Computed values

Crystal, Symmetry, Case, Method, Remark, Result, expt.
BaPt2Zn2, I4/mmm, -, optPBE-vdW, -, enthalpy of formation -0.71 eV atom⁻¹, -
Zn2YSnN, P4/mmm, in the unit cell of Mg2YSnN, optB88-vdW, -, "near-Fermi-level density of states (DOS, window half-width ≈ 0.2 eV) 0.180 states/eV per atom", -
CaTaN2, R-3m, -, GGA-PBEsol, -, calculated Eg 0.00 eV, -
chalcopyrite AgAlSe2, I-42d, -, HSE, -, lattice parameter along the a axis 6.011 Å; c-axis length 10.98 Å; density 4.901 g/cm3; mean nearest-neighbor separation 2.468 Å; mean Se–neighbor distance (4 nearest neighbors) 2.537 Å, "a = 5.968 Å, density 5.07 g/cm³ (chalcopyrite, X-ray)"
Ag3Cu, P63/mmc, -, GGA-PBEsol, -, enthalpy of formation 0.08 eV atom⁻¹, -
antiperovskite Rb3OBr, -, -, PET-OMAD-S+D3(BJ) (machine-learned potential), -, mean atomic volume 30.4 Å³/atom, -
ScLiSe2, P-3m1, -, r²SCAN, -, mean atomic volume 20.6 Å³/atom, -
In3GaAs3Sb, Pmm2, -, r²SCAN, without LO-TO splitting, top zone-centre optical mode 237 1/cm, -
Hf2PdAl3, R-3m, -, GGA-PBEsol, -, mean atomic volume 16.7 Å³/atom, -
GaAl3AsSb3, R3m, "+3% uniaxial strain along [1-100], other dimensions held", r²SCAN, without LO-TO splitting, top zone-centre optical mode 348 1/cm, -
Sc2InAlN4, P3m1, -, MGGAC, -, calculated smallest direct gap 2.336 eV, -
Hg4SSe2Te, P2/m, -, r²SCAN, -, frequency of the lowest Γ-point optical mode (negative values denote imaginary frequencies) -102.4 1/cm, -